DFT results

Within r²SCAN+rVV10, Ti6O (P-31m) is found to have a density of states within about 0.2 eV of the Fermi level of 0.673 states/eV per atom.

Within r2SCAN meta-GGA, Be4ZrTi (Immm) (-1% biaxial strain in the (001) plane) is found to have a longest distance from Ti to its first shell of neighbours of 3.036 Å and a strain normal to the (001) plane of 0.464 %.

Pb3Ge2HgTe6 (C2/m) was studied in GGA-PBEsol (remark: without LO-TO splitting), where its highest zone-center phonon frequency equals 126 cm-1.

Within SevenNet-0 (machine-learned potential), BaCoNiP2 (I-4m2) is found to have a volume of 18.2 Å³/atom.

Within HSE06 hybrid DFT, ScZnGaAl (Pmmm) is found to have a formation energy of -0.49 eV/atom.

Within r2SCAN meta-GGA, Cd2Sc3InO8 (R-3m) is found to have a volume of 13.2 Å³/atom.

Within rSCAN, Hf2S (P6_3/mmc) (+2.4% biaxial strain in the (10-10) plane) (remark: doubtful) is found to have a density of states within about 0.2 eV of the Fermi level of 0.495 states/eV per atom.

Within AK13, Mg3VO4 (P2/c) is found to have a theoretical band gap of 2.99 eV.

Within PET-MAD-S 1.6 (machine-learned potential), tetragonal SiS2 (-4.5% uniaxial strain along [001]) is found to have a volume of 22.3 Å³/atom. Measurements on unstrained SiS2 (I-42d) find a volume of 21.34 Å³/atom (diffraction).

BaSrLuAsO6 (F-43m) was studied in r2SCAN meta-GGA, where its formation energy equals -2.84 eV/atom.

ordered HfIn0.5Ga0.5 (P4/mmm) was studied in HISS (remark: without LO-TO splitting), where its highest zone-center phonon frequency equals 209 cm-1.

Within r2SCAN meta-GGA, BaAuGaSn2 (I4mm) is found to have a density of states within about 0.2 eV of the Fermi level of 0.322 states/eV per atom, a Drude plasma energy (mean over directions) of 5.083 eV, a Drude plasma energy (in the basal plane) of 5.681 eV, a Drude plasma energy (along c) of 3.598 eV, a resistivity times mean free path, ρλ (mean over directions) of 17.64 10⁻¹⁶ Ω m² and a resistivity times mean free path, ρλ (in the basal plane) of 14.32 10⁻¹⁶ Ω m².

SrAgO2 (C2/m) (+1.2% uniaxial strain along [001]) was studied in GGA-PBEsol (remark: doubtful), where its mean electronic relative permittivity equals 10.64 and its long-wavelength refractive index (mean over directions) equals 3.261.

Within HSE06 hybrid DFT, MoPt3 (Pmmn) is found to have a volume of 15.0 Å³/atom.

MoIrGe (F-43m) was studied in PET-MAD-S 1.6 (machine-learned potential), where its volume equals 17.2 Å³/atom.

ZnCd4SSe4 (Imm2) was studied in GGA-PBEsol, where its transverse speed of sound in a polycrystal equals 1.791 km/s and its elastic Debye temperature equals 202.2 K.

WPtCu (P-6m2) (on the lattice of NbPtCu) was studied in r2SCAN meta-GGA, where its resistivity times mean free path, ρλ (in the basal plane) equals 16.27 10⁻¹⁶ Ω m² and its resistivity times mean free path, ρλ (along c) equals 7.302 10⁻¹⁶ Ω m².

Within SevenNet-l3i5 (machine-learned potential), NaCl-type BaO (+2.4% biaxial strain in the (001) plane, other dimensions held) is found to have an energy relative to the unstrained cell of 11.62 meV/atom and a mean in-plane stress, positive in tension of 3.262 GPa.

C49 TiSi2 (+2% biaxial strain in the (100) plane) was studied in AM05, where its density of states within about 0.2 eV of the Fermi level equals 0.268 states/eV per atom, its energy relative to the unstrained cell equals 8.985 meV/atom and its mean in-plane stress, positive in tension equals 5.159 GPa.

Ag2LiAsTeSe3 (P1) was studied in PET-OMAD-S (machine-learned potential), where its shear modulus (Hill average) equals 10.04 GPa, its Young's modulus (Hill average) equals 26.66 GPa, its highest zone-centre vibration of the computed cell equals 376.4 cm⁻¹, its energy of mixing from Ag2LiAsSe4 and Ag2LiAsTe4 in the I-4 structure equals -7.987 meV/atom, its Poisson's ratio (Hill average) equals 0.327 and its longitudinal speed of sound in a polycrystal equals 2.639 km/s.

Within HSE06 hybrid DFT, IrAs2 (P2_1/c) (on the lattice of CoAs2) is found to have a theoretical smallest direct gap of 1.767 eV.

Au2SiSb (R3m) was studied in r2SCAN meta-GGA, where its volume equals 20.8 Å³/atom.

Within PET-MAD-S 1.6 (machine-learned potential), ordered AlAs0.2Sb0.8 (R3m) (-0.8% biaxial strain in the (0001) plane) is found to have a mean lattice thermal conductivity at 300 K of 30.48 W/(m K), a lattice thermal conductivity across the c axis at 300 K of 33.48 W/(m K) and a mean lattice thermal conductivity at 300 K with a single isotope of each element of 31.03 W/(m K).

Within HISS+SOC, Cu3Ga2 (C2/m) is found to have a theoretical band gap of 0.00 eV.

Cu3Sn (P63/mmc) was studied in GGA-PBEsol, where its theoretical band gap equals 0.00 eV. Experimentally, Cu3Sn (Cmcm) has a band gap of 0 eV (metallic, no gap).

Within DFT-LDA, SnSi5 (P3m1) is found to have a formation energy of 0.10 eV/atom.

Within GGA-PBEsol, HfVF6 (Fm-3m) is found to have a volume of 16.5 Å³/atom. As measured, it has a volume of 16.25 Å³/atom (diffraction).

ZnPbSn2S2Se2 (P2/m) was studied in PET-OMAD-S (machine-learned potential), where its shear modulus (Hill average) equals 20.91 GPa, its Young's modulus (Hill average) equals 55.62 GPa, its highest zone-centre vibration of the computed cell equals 238.9 cm⁻¹, its Poisson's ratio (Hill average) equals 0.330, its longitudinal speed of sound in a polycrystal equals 3.581 km/s and its transverse speed of sound in a polycrystal equals 1.804 km/s.

Within r²SCAN+D3(BJ), Sn2O3 (C2/m) (+2% biaxial strain in the (001) plane) is found to have a lowest optical phonon at the zone centre (negative if imaginary) of 58.72 cm⁻¹.

BaLaPd2P2 (C2/m) was studied in GGA-PBEsol, where its density of states within about 0.4 eV of the Fermi level equals 0.322 states/eV per atom.

AgSnSb (P3m1) was studied in SCAN+rVV10, where its theoretical band gap equals 0.00 eV.

Ni2CuAl5 (Pm) was studied in GGA-PBEsol, where its formation energy equals -0.31 eV/atom.